Task: estimate the PBEsol result for thortveitite-type indium germanate (uniaxial strain ε = -2.4% along [001]).
Answer: maximum distance from In to its first-shell neighbors 2.209 angstrom and average lateral strain 0.857 %

Task: estimate the PBE+U result for AgFe₂BiO₄ [P4/nmm].
Answer: cell parameter a 7.398 angstrom and unit cell dimension c 4.780 angstrom

Q: What does MACE-MPA-0 (machine-learned potential) give for TiTaSi₂ [R3̄m]?
A: The mean atomic volume is 16.3 A^3/atom.

Q: What does HSE06@PBE give for LaAgO₂ [R3̄m] (at a pressure of 5 GPa)?
A: The calculated direct band gap is 4.356 eV.

Task: estimate the WC result for LaLuO₃ (lanthanum lutetium oxide) [P3m1].
Answer: mean atomic volume 14.3 A^3/atom

Task: estimate the PBE result for LaScSi₂O₇ [C2] (+0.8% isotropic strain within the (010) plane).
Answer: mean atomic volume 13.2 A^3/atom

Q: What does PBEsol give for TiIrSi₂ [P2₁/m] (uniaxial strain ε = +2.25% along [001])?
A: The cell parameter a is 4.621 angstrom, the b lattice parameter is 3.954 angstrom, the unit cell dimension c is 6.243 angstrom, the volumetric mass density is 8.754 g/cm3, the mean distance to the closest neighbouring atom is 2.428 angstrom and the shortest Ti–neighbor distance in the first coordination shell is 2.435 angstrom.

Q: What does LDA give for an isolated sheet of CrS₂ (chromium disulfide)?
A: The electron affinity is 5.15 eV.

Q: What does PBEsol give for Ti₂HfO₅ [Cm] (-1.2% isotropic strain within the (001) plane)?
A: The cell parameter a is 9.692 angstrom, the b lattice parameter is 3.905 angstrom, the unit cell dimension c is 9.641 angstrom, the volumetric mass density is 6.453 g/cm3, the mean distance to the closest neighbouring atom is 1.955 angstrom and the shortest O–neighbor distance in the first coordination shell is 1.839 angstrom.

Q: What does rigid-ion Morse (force field) give for cubic SrTiO3 [Pm-3m] (+1.6% biaxial strain in the (001) plane, other dimensions held)?
A: The strain-induced change in total energy is 6.934 meV atom⁻¹ and the half-trace of the in-plane stress tensor (compression negative) is 5.505 GPa.

Q: What does PBE give for AlSbO₄ (aluminum antimonate) [P3₁21] (-3% isotropic strain within the (0001) plane)?
A: The strain-induced change in total energy is 4.424 meV atom⁻¹ and the half-trace of the in-plane stress tensor (compression negative) is -1.389 GPa.

Task: estimate the PBE result for Ru₃Pt [Pmm2] (+1.6% [010] uniaxial strain, lateral dimensions fixed).
Answer: average DOS within approximately ±0.2 eV of the Fermi level 1.107 states/eV per atom and Fermi-surface average of vF 3.850 10⁵ m/s

When ZrS2 (C6 (CdI2 type), P-3m1) is measured, the density is 3.87 g/cm³ (298 K).
Task: estimate the PBE+D3(BJ) result for ZrS₂ (zirconium disulfide) [P4₂/nmc].
Answer: cell parameter a 4.374 angstrom, unit cell dimension c 6.312 angstrom, volumetric mass density 4.272 g/cm3, mean distance to the closest neighbouring atom 2.540 angstrom and minimum Zr–neighbor distance d_min 2.540 angstrom

Task: estimate the PBEsol result for HfV [P6̄m2] (at a pressure of 20 GPa).
Answer: total magnetic moment per atom 0.00 Bohr magnetons per atom

Task: estimate the MACE-MPA-0 (machine-learned potential) result for Cd₂STe [P3m1] (+4.5% (0001) biaxial strain, out-of-plane dimension fixed).
Answer: lowest zone-center optical phonon frequency (negative if imaginary) 35.95 1/cm

Q: What does PBEsol give for LiAg2Tl [I4/mmm] (remark: doubtful)?
A: The Fermi-surface average of vF is 10.67 10⁵ m/s.

Q: What does rigid-ion Morse (force field) give for Sr₂ZrTiO₆ [P4/mbm]?
A: The G_VRH is 97.42 GPa, the Hill-averaged Young's modulus is 243.9 GPa, the max. Γ phonon freq. (computed cell) is 948.9 1/cm, the ΔE vs. I4/m order is 9.460 meV atom⁻¹, the Poisson's ratio (Voigt–Reuss–Hill average) is 0.252 and the longitudinal acoustic velocity (polycrystalline average) is 7.515 km/s.

Q: What does PBEsol give for 4H-GeC [P63mc] (remark: without LO-TO splitting)?
A: The highest Γ-point phonon frequency is 771 1/cm.

Q: What does PBEsol give for ThPdSn [F4̄3m]?
A: The lowest zone-center optical phonon frequency (negative if imaginary) is 133.9 1/cm.

Q: What does PET-OMat-S+D3(BJ) (machine-learned potential) give for In₆As₅N [P31m]?
A: The C44 is 20.98 GPa, the Poisson's ratio (Voigt–Reuss–Hill average) is 0.314, the empirical Vickers hardness estimate is 3.839 GPa, the longitudinal acoustic velocity (polycrystalline average) is 4.036 km/s, the speed of sound (shear waves, polycrystal) is 2.102 km/s and the ΘD (elastic) is 236.7 K.

Task: estimate the revPBE result for Sn₃SiO₈ [Immm] (+0.75% isotropic strain within the (001) plane).
Answer: hole effective mass (harmonic mean over directions) 1.457 mₑ

Experiment gives GeBi4Te7 (P-3m1) an electron mass of 0.27 m_e (298 K, conductivity mass, strongly degenerate n-type, plasma-edge reflectivity).
Q: What does LDA give for GeBi₄Te₇ [P3̄m1] (at a pressure of 3 GPa)?
A: The conduction-band effective mass is 0.10 mₑ.

Measurements on YCrO3 (orthorhombic perovskite, Pnma) find an ordered moment of 2.45 μB (for Cr, 12 K, neutron powder diffraction).
Task: estimate the PBE result for YCrO3 [Pnma] (spins ferromagnetic).
Answer: largest single-site spin moment (m_max) 2.370 μ_B

In the lab, Ni (Fm-3m) shows a = 3.524 Å (fcc).
Task: estimate the PBEsol result for Ni [Fm-3m].
Answer: mean distance to the closest neighbouring atom 2.450 angstrom, cell parameter a 3.465 angstrom and Ni-site bond length averaged over the 12 nearest neighbours 2.450 angstrom

Q: What does PBE give for Ta₂V₃Si [P6₃/mmc] (+4.5% isotropic strain within the (0001) plane)?
A: The average DOS within approximately ±0.4 eV of the Fermi level is 1.073 states/eV per atom, the strain-induced change in total energy is 42.94 meV atom⁻¹ and the half-trace of the in-plane stress tensor (compression negative) is 9.303 GPa.

Q: What does LDA give for MnNi2Cu [Cmmm] (+0.5% uniaxial strain along [100]) (remark: doubtful)?
A: The average DOS within approximately ±0.4 eV of the Fermi level is 0.885 states/eV per atom.

Q: What does r²SCAN give for Ruddlesden-Popper Sr2SnO4 [I4/mmm] (+0.8% biaxial strain in the (110) plane)?
A: The conduction-band effective mass is 0.36 mₑ.

Q: What does PBE+D3(BJ) give for PbMnI₄ [R3̄m] (+1% isotropic strain within the (0001) plane)?
A: The cell parameter a is 4.304 angstrom, the unit cell dimension c is 41.53 angstrom, the volumetric mass density is 5.756 g/cm3, the mean distance to the closest neighbouring atom is 3.073 angstrom, the shortest Pb–neighbor distance in the first coordination shell is 3.209 angstrom and the maximum distance from Pb to its first-shell neighbors is 3.209 angstrom.

Q: What does LDA give for TaNbCo₄ [F4̄3m] (uniaxial strain ε = +2% along [001])?
A: The total magnetic moment per atom is 0.00 Bohr magnetons per atom.

Q: What does PBEsol give for Pd3AgCuIn [P3m1] (on the lattice of Ni3AgCuIn)?
A: The mean distance to the closest neighbouring atom is 2.530 angstrom and the mean distance between the Pd site and its first-shell neighbors is 2.695 angstrom.

Task: estimate the MACE-MPA-0 (machine-learned potential) result for CoCu [P6̄m2] (+2.25% isotropic strain within the (101̄0) plane).
Answer: mean atomic volume 11.7 A^3/atom

Task: estimate the PBE result for B1 hafnium carbide (uniaxial strain ε = -1% along [001]).
Answer: mean atomic volume 12.5 A^3/atom